When La2O2Te (I4/mmm) is measured, the volume is 22.26 Å³/atom (diffraction). BEEF-vdW gives La2O2Te in I4/mmm, No. 139 an average volume per atom of 22.9 Å3/atom.